First-principles data

## KCuH$_{2}$ (Fddd, orthorhombic)
r2SCAN results
heat of formation: -0.20 eV per atom

## Ba$_{2}$SbTe (C2/m, monoclinic)
r2SCAN results
heat of formation: -1.64 eV per atom

## Tl$_{2}$CdF$_{4}$ (I4/mmm, tetragonal)
r²SCAN+rVV10 results
heat of formation: -2.14 eV per atom

## silver fluorosulfate (P2$_{1}$, monoclinic)
r2SCAN results
heat of formation: -1.27 eV per atom

## Cu2MgZrO4 (P-3m1)
r²SCANh results
heat of formation: -1.93 eV per atom

## Mn7SiO12 (P42/nmc)
HSE06 results
heat of formation: -2.06 eV per atom
experiment: Mn7SiO12 (braunite, I41/acd): formation enthalpy = -4261 kJ/mol (powder, 298.15 K, phase equilibrium with third-law analysis)

## A-site-ordered perovskite LaCu$_{3}$Ru$_{4}$O$_{12}$
r2SCAN results
heat of formation: -1.38 eV per atom

## Fe$_{3}$NiAs$_{4}$ (Pmc2$_{1}$, orthorhombic)
r2SCAN results
heat of formation: -0.12 eV per atom

## Ni2ZnB (P21/m)
r2SCAN results
heat of formation: -0.28 eV per atom

## mercury(I) oxide (P-1, triclinic)
r²SCAN+rVV10 results
heat of formation: -0.28 eV per atom

## Ca$_{2}$Y$_{2}$S$_{5}$ (P4/m, tetragonal)
r²SCAN+rVV10 results
heat of formation: -2.38 eV per atom

## LiMnCl$_{3}$ (C2/m, monoclinic)
r²SCAN+U results
heat of formation: -1.78 eV per atom

## Fe2TiO5 (C2/c)
PBE+U results
heat of formation: -2.27 eV per atom
experiment: Fe2TiO5 (pseudobrookite, Cmcm): formation enthalpy = -1753.5 kJ/mol, or -2.2717 eV/atom (298 K)

## LaBi2 (I4/mmm)
r²SCAN+rVV10 results
heat of formation: -0.76 eV per atom

## Cs$_{6}$AuSbTe (P2$_{1}$2$_{1}$2$_{1}$, orthorhombic)
r²SCAN+rVV10 results
heat of formation: -0.71 eV per atom

## sodium yttrium chloride (R-3, rhombohedral)
r²SCAN+rVV10 results
heat of formation: -2.36 eV per atom

## ZnIr2S4 (Fd-3m)
r²SCAN+rVV10 results
heat of formation: -0.63 eV per atom

## TiOs2Si2 (I4/mmm)
PBE results
heat of formation: -0.34 eV per atom

## GdMnSi (P4/nmm, tetragonal)
PBE results
heat of formation: -0.55 eV per atom

## B2 MnZn
r2SCAN results
heat of formation: -0.11 eV per atom

## NaMo$_{3}$Te$_{3}$ (P6$_{3}$/m, hexagonal)
r2SCAN results
heat of formation: -0.50 eV per atom

## CsP$_{2}$ (R-3m, rhombohedral)
r2SCAN results
heat of formation: -0.50 eV per atom

## YAlC$_{4}$ (I4$_{1}$/amd, tetragonal)
r2SCAN results
heat of formation: -0.02 eV per atom

## MgBeSiO4 (I-4)
PBE results
heat of formation: -2.74 eV per atom

## Rb$_{2}$SbBrCl$_{4}$ (P1, triclinic)
r²SCAN+rVV10 results
heat of formation: -1.65 eV per atom

## BaLuO$_{2}$Cl (Pnma, orthorhombic)
r2SCAN results
heat of formation: -3.21 eV per atom

## zirconium monogermanide (Pnma, orthorhombic)
r2SCAN results
heat of formation: -0.88 eV per atom

## stillwellite-type LaSiBO$_{5}$ (P3$_{1}$, trigonal)
r2SCAN results
heat of formation: -3.25 eV per atom

## Cs3MoF6 (R-3m)
PBE results
heat of formation: -2.56 eV per atom

## Li$_{3}$NiOF$_{3}$ (P4/mmm, tetragonal)
HSE06 results
heat of formation: -2.61 eV per atom

## K3VO(CO3)(O2)2 (Cm)
r2SCAN results
heat of formation: -1.81 eV per atom

## MnAl$_{3}$ (Pm-3m, cubic)
r2SCAN results
heat of formation: -0.19 eV per atom
experiment: MnAl3 (phase not stated): formation enthalpy = -15.3 kcal/mol (298 K)